With GGA-PBE, we obtain for BaSb2O6 (barium antimonate) (space group P-31m, #162) (-1.2% biaxial strain in the (0001) plane) a lattice constant a of 5.326 Å, a lattice constant c of 5.903 Å, a density of 5.461 g/cm³, a mean distance to the nearest neighbour of 2.095 Å, a shortest distance from Ba to its first shell of neighbours of 2.722 Å and a longest distance from Ba to its first shell of neighbours of 2.722 Å. In experiments on unstrained BaSb2O6 (P-31m), a = 5.304, c = 5.76 Å (294 K, diffraction).
With GGA-PBEsol, we obtain for WCoAl2 (space group P4/mmm) a volume of 13.2 Å³ per atom.
Calculations on Rb4GaVF12 (space group P-3m1, #164) with r2SCAN+D3(BJ) (remark: doubtful) yield a hole mass (harmonic mean over directions) of 6.418 m_e.
Calculations on Cs2NaBiI6 (space group P4/mmm, #123) (P4/mmm order with 67% unlike pairs) with PBE+D3 yield an energy relative to the Fm-3m order of 24.13 meV/atom.
Calculations on Mg2TiO4 (magnesium orthotitanate) (space group P4_122, #91) (-3% biaxial strain in the (001) plane) with AM05 yield a volume of 10.5 Å³ per atom.
With GW (G0W0@PBE), we obtain for NaCl-type strontium telluride (-2.4% uniaxial strain along [001]) a computed band gap of 2.86 eV. In the lab, unstrained SrTe (Fm-3m) shows a smallest direct gap of 3.6 eV (optical spectroscopy).
Calculations on wurtzite magnesium telluride (space group P6_3mc, #186) with HSE03 yield a computed band gap of 3.08 eV. As measured, it has a band gap of 3.49 eV (β, wurtzite, direct).
With PET-OMAD-S (machine-learned potential), we obtain for orthorhombic sodium hydroxide (-1.5% uniaxial strain along [100]) an energy relative to the unstrained cell of 1.712 meV/atom and a uniaxial stress, positive in tension of -1.539 GPa.